DFT results

| Crystal | Symmetry | System | Functional | Remark | Result | expt. |
|---|---|---|---|---|---|---|
| potassium iodide | #225 | - | LDA | - | V/N 40.0 A^3/atom | volume 43.78 Å³/atom (diffraction) |
| Fe₂BaOS₂ | #59 | - | PBEsol | - | DOS within ~0.4 eV of E_F 0.632 states/eV per atom; largest on-site spin moment 2.985 Bohr magnetons | ordered moment 3.17 μB (for Fe, 1.8 K, neutron powder diffraction) |
| tetragonal BaTiO3 | P4mm | - | PBE | doubtful | directionally averaged hole effective mass (harmonic mean) 1.253 m0 | - |
| Mg₃Se₂Te | #156 | ε_biax = -0.75% in the (0001) plane | PBEsol | - | perpendicular strain ε_⊥ along the (0001) normal 0.759 % | - |
| MoVN₂ | #164 | ε_biax = -1.2% in the (0001) plane | PBEsol | - | DOS within ~0.2 eV of E_F 0.459 states/eV per atom; average Fermi velocity 5.051 10⁵ m/s; elastic strain energy 6.403 meV per atom; ⟨σ_∥⟩ (tension positive) -9.420 GPa | - |
| InBAl₂As₄ | #6 | - | GLLB-SC | - | computed energy gap 1.03 eV | - |
| HfGa₂SrO₆ | #44 | - | SevenNet-0 (machine-learned potential) | without LO-TO splitting | highest-frequency Γ mode without LO–TO splitting 685 cm^-1 | - |
| GaCsO₂ | #227 | external pressure of 15 GPa | HSE06@PBE | - | computed energy gap 5.96 eV | - |
| Fe2Co3Ni3 | P4mm | +3% biaxial strain in the (001) plane | PBEsol | - | net magnetization 1.50 μ_B/atom | - |
| Zn₂CuNi | #47 | ε_biax = -2.4% in the (010) plane | PBE | - | V/N 12.4 A^3/atom | - |
| sodium bismuthate | #161 | in the unit cell of NaNbO₃ | LDA | doubtful | computed minimum direct band gap 1.150 eV | - |
| RuPBr | #187 | - | LDA | - | DOS within ~0.2 eV of E_F 1.017 states/eV per atom; spin polarisation near the Fermi level -16.62 %; largest on-site spin moment 1.437 Bohr magnetons | - |